When RuTa2O6 (P42/mnm) is calculated with r2SCAN, the crystal density is 8.95 g/cm³ and the cohesion energy is 6.85 eV per atom.
When MoGaAl (Cmcm) is calculated with HSE06, the crystal density is 7.15 g/cm³ and the decomposition energy ΔE_d (compound minus competing phases) is 12 meV/atom.
When a (110) slab of Mg2HgZnSe4 (I-42m) is calculated with r2SCAN+rVV10, the surface formation energy is 0.52 J m-2.
When Zn2GeSiAs4 (I-4) is calculated with DD-RSH-CAM with spin-orbit coupling, the offset of the lowest direct gap above the band gap calculated with DD-RSH-CAM is 0.16 eV.
We ran r2SCAN on Mg3Hg2Be5F20 (Fddd) and found that its formation energy is -3.18 eV per atom.
We ran r2SCAN on MoSb2O8 (P21) and found that its formation energy is -1.61 eV per atom.
When In16Sn15TeO56 (R-3m) is calculated with r2SCAN, the formation energy is -1.73 eV per atom.
We ran the study of doping limits (r2SCAN, against HSE06's band edges) on Sr2HfTiO6 (Pc) and found that its p-type doping limit above the VBM is 1.30 eV and its CBM energy minus n-type Fermi-level pinning energy is -0.77 eV.
When Cs2TeO3 (P321) is calculated with r2SCAN, the V/N is 26.6 Å³ per atom.
We ran r2SCAN on the (111) surface of Hf6Zn6N (Fd-3m) (remark: on the second side of (111), with the saddle 0.41 eV below the gas) and found that its r2SCAN activation energy for H2 dissociation from the gas phase is 0 eV.
When BaRuO3 (Cmcm) is calculated with r2SCAN, the bulk modulus B_0 is 144 GPa.
When LiBiO2(OH)2 (P21/c) is calculated with r2SCAN+rVV10, the formation energy is -1.27 eV per atom.
We ran r2SCAN+U on AlWO4 (C2/m) and found that its modulus of elasticity in shear is 153 GPa and its Young's modulus is 385 GPa.
We ran HSE06 on Cu2WTe4 (I-42m) and found that its computed band gap E_g is 1.18 eV.
We ran a hybrid's calculation of manganese's light (HSE06 ΔSCF on r2SCAN+U's structure, scaled to measurement) on ZnTi(BO3)2 (R-3) and found that its Mn²⁺ emission energy is 1.85 eV.
In experiments on NiSi2 (Fm-3m), the volume is 13.17 Å³/atom (diffraction). When NiSi2 (Fm-3m) is calculated with LDA, the V/N is 12.8 Å³ per atom.
When Sc7Ta2N11 (P4/mmm) is calculated with r2SCAN+rVV10, the formation energy is -1.82 eV per atom.
When BaGeC2 (Cmcm) is calculated with r2SCAN, the computed band gap E_g is 0.00 eV.
We ran r2SCAN on AgMg2AlTe4 (I-4) and found that its formation energy is -0.74 eV per atom.
When CdInPTe (R3m) is calculated with r2SCAN+rVV10, the V/N is 29.6 Å³ per atom.
When the (11-1) surface of Zr2TaC2 (C2/c) is calculated with r2SCAN, the surface formation energy is 2.36 J m-2.
When CoOsP (Pnma) is calculated with r2SCAN, the crystal density is 12.02 g/cm³, the cohesion energy is 5.54 eV per atom and the density of states at the Fermi energy is 0.14 per eV per atom.
We ran r2SCAN on PrCoGe (P4/nmm) (remark: 4f moments left out) and found that its maximum local magnetic moment is 1.51 μ_B, its spontaneous magnetization is 0.00 T, its magnitude of the spin polarisation of the Fermi-level density of states is 0.00 % and its energetic preference for ferromagnetism over the lowest-lying alternative ordering is -37 meV per magnetic atom.
When CaAgSF (Ibam) is calculated with r2SCAN+rVV10, the V/N is 17.0 Å³ per atom.